{"formula": "PbK2Se2O8", "sg": "#166", "case": "under biaxial strain of -2.4% in the (11-20) plane, other dimensions fixed", "xc": "TPSSh", "theoretical lowest direct band-gap energy E_dir [eV]": 5.301}
{"formula": "Cu4FeS4", "sg": "#121", "xc": "PET-OMat-S (machine-learned potential)", "E_f [eV/atom]": -0.26}
{"formula": "monoclinic nickel tungsten oxide", "case": "under biaxial strain of +1.5% in the (010) plane, other dimensions fixed", "xc": "hybrid DFT (HSE06)", "remark": "not the ground state", "frequency of the lowest Γ-point optical mode (negative values denote imaginary frequencies) [cm^-1]": 87.92}
{"formula": "Sn2Co2LaB", "sg": "#123", "xc": "optB88-vdW", "net magnetic moment μ [μB per atom]": 0.25}
{"formula": "HfGe4SiN8", "sg": "R3m", "xc": "PET-OMat-S (machine-learned potential)", "remark": "without LO-TO splitting", "ω_max(Γ) [cm^-1]": 850}
{"formula": "TlCdN3O6", "sg": "#146", "xc": "DFT (r2SCAN)", "V/N [Å3/atom]": 13.9, "observed": "volume 14.07 Å³/atom (diffraction)"}
{"formula": "Bi2SrS6", "sg": "#162", "case": "uniaxial strain ε = +1% along [1-100]", "xc": "SevenNet-l3i5 (machine-learned potential)", "V/N [Å3/atom]": 28.4}
{"formula": "MgPdCuSi", "sg": "F-43m", "xc": "GAM", "C44 [GPa]": 107.0, "Poisson's ratio (Voigt–Reuss–Hill average)": 0.305, "longitudinal sound velocity vl (polycrystalline) [km/s]": 5.826, "aggregate shear-wave velocity VS [km/s]": 3.085, "ΘD (elastic) [K]": 429.6}
{"formula": "AlGa2In2As5", "sg": "#119", "case": "under biaxial strain of +1.6% in the (001) plane, other dimensions fixed", "xc": "DFT (PBEsol)", "frequency of the lowest Γ-point optical mode (negative values denote imaginary frequencies) [cm^-1]": 46.97}
{"formula": "Zn4YCa", "sg": "#71", "xc": "HISS", "DOS within ~0.2 eV of EF [states/eV per atom]": 0.403}
{"formula": "Rh4Ta3Hf", "sg": "#8", "case": "+1.6% biaxial strain parallel to (001)", "xc": "vdW-DF3-opt2", "theoretical Eg [eV]": 0.00}
{"formula": "AlZn3Ba", "sg": "#107", "xc": "hybrid DFT (HSE06)", "E_f [eV/atom]": -0.18}
{"formula": "GaIn3N2As2", "sg": "#8", "case": "under biaxial strain of +1% in the (010) plane, other dimensions fixed", "xc": "GAM", "remark": "without LO-TO splitting", "ω_max(Γ) [cm^-1]": 451}
{"formula": "SrCd2SnSi", "sg": "I4mm", "xc": "hybrid DFT (HSE06)", "theoretical Eg [eV]": 0.00}
{"formula": "ScTlGeBr6", "sg": "P312", "xc": "PET-MAD-S 1.6 (machine-learned potential)", "K0 [GPa]": 15}
{"formula": "Bi4Sr3BaCs4", "sg": "#121", "case": "+0.8% biaxial strain parallel to (001)", "xc": "hybrid DFT (HSE06)", "theoretical Eg [eV]": 1.14}
{"formula": "Ta5Pt", "sg": "P2/m", "xc": "MACE-MPA-0 (machine-learned potential)", "V/N [Å3/atom]": 17.8}
{"formula": "AlCdCuS3", "sg": "#8", "case": "-1% biaxial strain parallel to (001)", "xc": "DFT (r2SCAN)", "V/N [Å3/atom]": 20.3}
{"formula": "GaInAg2Se2Te2", "sg": "#5", "xc": "DFT (r2SCAN)", "V/N [Å3/atom]": 29.3}
{"formula": "Zr2Sn", "sg": "P63/mmc", "xc": "DFT (PBEsol)", "C44 [GPa]": 48.06, "Drude plasma energy ħω_p averaged over directions [eV]": 1.928, "unscreened plasma frequency along c [eV]": 2.533, "orientationally averaged ρλ figure of merit [10⁻¹⁶ Ω m²]": 50.08, "ρλ figure of merit for c-axis transport [10⁻¹⁶ Ω m²]": 30.75, "Poisson's ratio (Voigt–Reuss–Hill average)": 0.285}
{"formula": "MgCd3Te2SSe", "sg": "Pm", "xc": "DFT (PBEsol)", "E_f [eV/atom]": -0.62}
{"formula": "PdNi2Cr", "sg": "#123", "xc": "DFT (r2SCAN)", "net magnetic moment μ [μB per atom]": 0.56}
{"formula": "Ta3TiC2", "sg": "#156", "xc": "mBEEF", "DOS within ~0.2 eV of EF [states/eV per atom]": 0.545}
{"formula": "Al2Ru3Mo", "sg": "#123", "xc": "AM05", "DOS within ~0.2 eV of EF [states/eV per atom]": 0.654}